formula & space group & case & theory & atomic volume [Å³ per atom] & experiment \\
\hline
K$_{2}$CrH$_{5}$ & P4/mmm & - & PET-OMat-S (machine-learned potential) & 16.3 & - \\
zinc-blende ZnS & F-43m & -1% biaxial strain in the (110) plane & PET-MAD-S 1.6 (machine-learned potential) & 19.3 & unstrained ZnS (F-43m): volume = 19.84 Å³/atom (diffraction) \\
Cd$_{4}$SnTe$_{5}$ & I4/mmm & - & DFT (r2SCAN) & 28.8 & - \\
CdTe & - & - & DFT-PBEsol & 34.2 & volume = 34.01 Å³/atom (diffraction) \\
ZrAuCu2 & Pmm2 & - & DFT-PBEsol & 15.3 & - \\
TaAgGa2 & P4/mmm & - & rSCAN & 16.1 & - \\
SnGe$_{3}$SeTe$_{3}$ & Pm & - & rVV10 & 29.9 & - \\
KLiO & F$\bar{4}$3m & - & DFT (r2SCAN) & 16.3 & - \\
ZrRh$_{2}$Cu & P4/mmm & - & PET-OMat-S (machine-learned potential) & 15.1 & - \\
Ca$_{3}$Mg$_{3}$N$_{4}$ & C2 & - & MACE-MPA-0+D3(BJ) (machine-learned potential) & 14.6 & - \\
wurtzite CdS & P6$_{3}$mc & uniaxial strain ∥ [0001]: +3% & PET-OMAD-S (machine-learned potential) & 25.0 & unstrained CdS (P63mc): volume = 25.12 Å³/atom (diffraction) \\
AlNbO$_{4}$ & F$\bar{4}$3m & - & hybrid DFT (HSE06) & 23.4 & - \\